Simulation summary

InAlSb₂ (P-4m2)
functional: DFT-PBEsol
bulk modulus B_0: 48 GPa

alpha-quartz SiO₂
functional: Tersoff (force field)
V/N: 13.7 Å³ per atom
measured: volume = 12.58 Å³/atom (298 K, diffraction)

Cd₃ZnSe₄ (P3m1), silver substitutional on cadmium (site 1 of 3), 1 in 12
functional: DFT-PBE
remark: doubtful: it includes the strain energy of another functional's geometry
energy of substitution: 1.62 eV

TiTa₂NbCo₈ (P3m1), neutral cobalt vacancy (site 3 of 4), 36-atom cell, from the pure elements
functional: DFT-PBEsol
formation energy: 2.23 eV